Crystal & Symmetry & System & observed & Functional & Remark & Result \\
\hline
GeSnO3 & Pm-3m & - & - & PBEsol & without LO-TO splitting & ω$_{max}$(Γ) 759 cm^-1 \\
ordered Ge$_{0.125}$Si$_{0.875}$ & Pmm2 & under 2 GPa & - & GFN1-xTB (tight binding) & - & atomic volume 22 Å^3/atom \\
TiSi$_{4}$C$_{5}$ & R3m & under biaxial strain of -1.2% in the (11-20) plane & - & MACE-MPA-0 (machine-learned potential) & - & atomic volume 11 Å^3/atom \\
MgGeN2 & R-3m & +2% biaxial strain in the (0001) plane, other dimensions held & MgGeN2 (Pna21): band gap 4.28 eV (film, optical transmittance) & LDA & - & theoretical minimum direct energy gap 2.461 eV \\
PdNi$_{3}$GeSi & Pmma & under 1.5 GPa & - & PET-OMat-S (machine-learned potential) & - & atomic volume 12 Å^3/atom \\
NiAs-type nickel(II) telluride & P6$_{3}$/mmc & - & formation enthalpy -8.52 kcal/mol (NiAs type, 298 K) & PBEsol & doubtful: it includes the strain energy of another functional's geometry & formation energy from the elements -0.2 eV/atom \\
KLaNb2O6 & P4/mmm & - & - & PBE & - & mass per unit volume 5.722 g/cc; nearest-neighbor distance averaged over all atoms 2.183 Å; lattice parameter along the a axis 4.071 Å; lattice parameter c 8.052 Å; average distance from the La site to its 12 nearest neighbors 2.798 Å \\
KLaSn$_{2}$O$_{6}$ & P4/mmm & - & - & MACE-MPA-0+D3(BJ) (machine-learned potential) & - & elastic stiffness constant C$_{44}$ 74.62 GPa; VRH Poisson's ratio 0.271; speed of sound (longitudinal, polycrystalline) 6.599 km/s; isotropic aggregate V$_{S}$ 3.700 km/s; elastic-constant Debye temperature T$_{D}$ 514.1 K \\